Simulation summary

With r2SCAN, we obtain for CrSiZr in P4/nmm, no. 129 a bulk modulus K of 130 GPa. Calculations on Zr7RhInSn in P4/mmm with PBEsol yield a modulus of elasticity in shear of 41 GPa and a Young's modulus of 110 GPa. Experiment gives WS2 (R3m) an optical gap of 2.07 eV (3R). Calculations on 3R-tungsten disulphide with HSE06 yield a calculated bandgap energy of 1.63 eV. Calculations on IrO47Zr24 in P1, no. 1 with PBEsol yield a max. atomic moment of 0.26 μ_B, a net magnetization of 0.00 T and an energy change from FM to the most stable non-FM ordering of -11 meV per magnetic atom. Calculations on Mg2Se2TeZn in Imm2, no. 44 with r2SCAN+rVV10 yield a magnetic moment per atom of 0.00 Bohr magnetons per atom. With r2SCAN, we obtain for Sr2Ni2SiP in Cmc21 a cell volume per atom of 21.2 A^3/atom. With r2SCAN, we obtain for Br3Cu3I3Tm in P-31m, no. 162 (remark: 4f moments left out) a magnetic moment per atom of 0.00 Bohr magnetons per atom. With r2SCAN+U+rVV10, we obtain for Ni6Mo2Sb2O17 in R32 (remark: the magnetic order is undecided) a max. atomic moment of 1.70 μ_B, a net magnetization of 0.00 T and an energy change from FM to the most stable non-FM ordering of -13 meV per magnetic atom. Calculations on AlCu2GaO4 in R-3m, no. 166 with HSE06 yield a calculated minimum direct band gap of 3.89 eV. With HSE06, we obtain for CoF6MnPb in R3, no. 146 a calculated bandgap energy of 4.55 eV. Calculations on Pb on Bi's site in Bi2MgCd2I3Br9 in P31m with the study of a defect (r2SCAN+rVV10, against HSE06's band edges) yield a ΔEf of the defect at midgap under optimal growth conditions for its formation of 0.73 eV. With HSE06+D3, we obtain for BiClS13Ti6 in R3, no. 146 an enthalpy of formation of -1.25 eV/atom. Calculations on LiPt4 in P6_3/mmc, no. 194 with r2SCAN yield a magnetic moment per atom of 0.00 Bohr magnetons per atom. With r2SCAN, we obtain for B2 BeRh an enthalpy of formation of -0.63 eV/atom. Calculations on the (11-20) facet of barium aluminum niobate (Ba2AlNbO6) in P6_3mc, no. 186 with r2SCAN yield a surface energy per unit area of 0.93 J m-2. With r2SCAN, we obtain for Mn3VN4 in Pm-3m an enthalpy of formation of -0.73 eV/atom. In the lab, GeI2 (trigonal, P-3m1) shows a formation enthalpy of -78 kJ/mol, or -0.269 eV/atom. With r2SCAN+D4, we obtain for GeI2 in P-3m1 an enthalpy of formation of -0.31 eV/atom. With r2SCAN+rVV10, we obtain for Ba2C12LaNaPt2Zn2 in P-3m1, no. 164 a magnetic moment per atom of 0.00 Bohr magnetons per atom. With r2SCAN, we obtain for Ga2Ni2Sb in P3m1, no. 156 a modulus of elasticity in shear of 21.1 GPa and a Young's modulus of 59.7 GPa. Calculations on the Br3Cd2Li3MgTe3(010) surface in Pmn2_1, no. 31 with r2SCAN yield a surface energy per unit area of 0.17 J m-2. Calculations on the (001) surface of Ba2PdAs in P21/m with r2SCAN yield a surface energy per unit area of 0.24 J m-2. Calculations on Bi9Ca4CdO30Sb in P312, no. 149 with HSE06 yield a calculated bandgap energy of 2.38 eV. Calculations on Li6N6ThZr2 in P-31m, no. 162 with HSE06 yield a calculated minimum direct band gap of 3.44 eV and a calculated band gap including spin-orbit coupling of 2.98 eV. With r2SCAN, we obtain for B2Ni7Tb3 in P6_3/mmc, no. 194 a crystal density of 9.62 g/cm3, an E_hull (compound itself excluded from the hull) of -16 meV atom⁻¹ and a DOS at the Fermi level of 0.46 per eV per atom. With r2SCAN, we obtain for the Ca2Ge2NiPd(001) surface in P-4m2, no. 115 (no spin) a work function of 2.12 eV. With r2SCAN, we obtain for B2GaO6Sc in R-3, no. 148 a calculated bandgap energy of 5.03 eV. Calculations on MoNaSe2 in P-1, no. 2 (no spin) with HSE06+D3 yield a cell volume per atom of 18.4 A^3/atom. Experiment gives Ag2KPS4 (I-42m) a band gap of 2.92 eV (powder, optical absorption edge). With HSE06, we obtain for Ag2KPS4 in I-42m, no. 121 a calculated bandgap energy of 2.39 eV. Calculations on Cu9Na in P4/nmm, no. 129 with r2SCAN yield a cell volume per atom of 14.1 A^3/atom. With r2SCAN+rVV10, we obtain for F4S3Zn5 in C222_1, no. 20 an E_hull (compound itself excluded from the hull) of 43 meV atom⁻¹ and a cohesive energy per atom of 3.52 eV/atom. Calculations on Bi5O5Sc9 in P4/n, no. 85 with r2SCAN+rVV10 yield a magnetic moment per atom of 0.00 Bohr magnetons per atom. With r2SCAN, we obtain for Li2HfAl in F-43m a magnetic moment per atom of 0.00 Bohr magnetons per atom.